1. orthorhombic Ag3Cu3Sn2 [Pmm2], gold-on-silver substitution (AuAg) (site 1 of 2), with 16.7% gold: PBE a-axis length 4.531 Å, lattice parameter b 5.909 Å, cell length c 5.135 Å, average distance from the dopant site to its 12 nearest neighbors 2.932 Å, atomic volume change ΔΩ/Ω_0 0.142 %
2. trigonal Ga3AlAs4 [P3m1], neutral gallium vacancy (VGa) (site 2 of 3), supercell of 32 atoms: PBE+D4 (remark: doubtful: the moment doesn't fit the electron count, so bands are partly filled on this k-mesh) calculated energy gap between occupied and unoccupied states 0.000 eV
3. monoclinic CoPtGeSi [P2_1], (001) surface plane, film thickness 16.5 Å: revPBE calculated band gap 0.00 eV
4. hexagonal tungsten mononitride [P6_3/mmc]: PBEsol volume per atom 9.9 A^3/atom [measured: WN (P-6m2): volume 10.23 Å³/atom (diffraction)]